DFT results

We ran GGA-PBEsol on Cs2K2NaLi3Te4 [Fmm2] and found that its mean electronic relative permittivity is 4.614 and its long-wavelength refractive index (mean over directions) is 2.148.
When HgCdZn6Se8 [No. 111] is calculated with HSE12s, the calculated band gap is 1.99 eV.
When Ta4AlGa3B4 [No. 8] is calculated with SG4, the density of states within about 0.4 eV of the Fermi level is 0.353 states/eV per atom and the energy of mixing from TaAlB and TaGaB in the Cmcm structure is -1.526 meV/atom.
We ran r²SCAN on L12 TaIr3 [No. 221] and found that its lattice constant a is 3.898 Å, its density is 21.24 g/cm³, its mean distance to the nearest neighbour is 2.756 Å, its shortest distance from Ir to its first shell of neighbours is 2.756 Å and its longest distance from Ir to its first shell of neighbours is 2.756 Å. Experiment gives it a = 3.889 Å (diffraction) and a density of 20.6 g/cm³ (approximate).
We ran GGA-PBEsol on CdSnAsSb [No. 160] (+1.5% uniaxial strain along [0001]) and found that its lowest optical phonon at the zone centre (negative if imaginary) is 36.55 cm⁻¹.
When MgPb4S4Se [No. 12] is calculated with LDA, the hole mass (harmonic mean over directions) is 0.165 m_e.
We ran GGA-PBEsol on TiPS [No. 129] and found that its resistivity times mean free path, ρλ (along c) is 32.74 10⁻¹⁶ Ω m².
We ran GGA-PBEsol on WCo2Ni [No. 139] and found that its volume is 11.3 Å³/atom.
When NiCuAl [Imm2] is calculated with r²SCAN, the density of states within about 0.2 eV of the Fermi level is 0.436 states/eV per atom, the mean Fermi velocity is 6.470 10⁵ m/s, the Drude plasma energy (mean over directions) is 7.008 eV and the resistivity times mean free path, ρλ (mean over directions) is 7.187 10⁻¹⁶ Ω m².
When SrAg2Al3 [No. 191] is calculated with GGA-PBEsol, the volume is 19.8 Å³/atom.
We ran GGA-PBEsol on Ga2STe2 [No. 109] and found that its hole mass (harmonic mean over directions) is 0.249 m_e.
When low cristobalite (silicon dioxide) (+1% uniaxial strain along [001]) is calculated with HSE06+BSE, the binding energy of the lowest direct exciton is 1.270 eV and the refractive index at 589 nm with excitons is 1.522. When unstrained SiO2 (cristobalite, P41212) is measured, the refractive index is 1.49 (at 589 nm, single listed index). When unstrained SiO2 (α-quartz, P3121) is measured, the exciton binding energy is 0.6 eV (single crystal, approximate, absorption edge minus first exciton peak).